PW91 gives MnTe (Fm-3m) (spins alternating (001) planes) a magnetization M of 0.00 μB per atom.
LDA predicts that Ag1 Gd1 Ge1 (P-62m) (-0.8% (0001) biaxial strain) has a magnetization M of 2.34 μB per atom.
AM05 predicts that Co1 Cu1 (P63/mmc) (+0.5% (0001) biaxial strain) has a magnetization M of 0.76 μB per atom.
GGA-PBEsol predicts that O3 V1 Y1 (Imma) (uniaxial [010] strain of -1%) has a magnetization M of 0.40 μB per atom.
GGA-PBEsol predicts that B2 TiCu (optimized from the CsCl prototype) has a magnetization M of 0.39 μB per atom.
GGA-PBEsol gives Ag1 Ti3 (Pm-3m) (-2% (001) biaxial strain) (remark: doubtful: differences from other cells or methods may come from unequal k-meshes, smearings or other settings) a magnetization M of 0.00 μB per atom.
GGA-PBEsol gives Fe1 Mn1 Ni6 (P4/mmm) a magnetization M of 1.20 μB per atom.
LAK gives O4 Ta1 Ti1 (Pmn21) (-2% (100) biaxial strain) a magnetization M of 0.09 μB per atom.
r²SCAN gives MgMn3Se4 (P-4m2) a magnetization M of 0.00 μB per atom.
GGA-PBEsol predicts that Cd1 Co1 Se2 (R3m) has a magnetization M of 0.50 μB per atom.
GGA-PBEsol gives Fe5CuSe6 (R-3) (+1% biaxial strain in the (0001) plane) a magnetization M of 0.93 μB per atom.
GGA-PBEsol predicts that a sheet of NiCrS2Br2 has a magnetization M of 0.46 μB per atom.
r²SCAN gives Mn3 O8 W1 (C2/m) a magnetization M of 0.39 μB per atom.
r²SCAN gives Tl2CoSiO4 (Pc) a magnetization M of 0.38 μB per atom.
GGA-PBEsol gives CoPd (R-3m) (+0.75% uniaxial strain along [0001]) a magnetization M of 1.09 μB per atom. Measurements on unstrained CoPd (phase not stated) find a saturation moment per atom of 1.16 μB.
LDA+U gives NaFeO2 (sodium ferrite) (C2/m) a magnetization M of 0.00 μB per atom. In the lab, NaFeO2 (R-3m) shows a saturation moment per atom of 1.25 μB (in a saturating field, pulsed-field magnetization to 25 T).
GGA-PBEsol predicts that Fe2 Mn1 Pt1 (I4/mmm) (remark: not the ground state) has a magnetization M of 2.16 μB per atom.
PBE+U gives Cu3 Gd2 K1 S5 (Cmcm) a magnetization M of 1.27 μB per atom.
GGA-PBE gives tetragonal dimanganese antimonide (remark: not the ground state) a magnetization M of 1.81 μB per atom. When Mn2Sb (P4/nmm) is measured, the net moment is 0.58 μB/atom (roughly, on a bulk sample).
LDA (VWN) predicts that a sheet of VSnS4 (+2% biaxial strain in its plane) has a magnetization M of 0.10 μB per atom.
GGA-PBEsol gives Mn3PtN (P-4m2) a magnetization M of 0.00 μB per atom.
GGA-PBEsol gives MnFeNi2 (Pmmm) (+2% biaxial strain in the (100) plane) a magnetization M of 1.88 μB per atom.
PBE+U predicts that trirutile cobalt tantalate (uniaxial [100] strain of +1.5%) has a magnetization M of 0.33 μB per atom.
GGA-PBEsol predicts that a two-dimensional crystal of S2 Se2 Ti1 V1 (remark: doubtful) has a magnetization M of 0.04 μB per atom.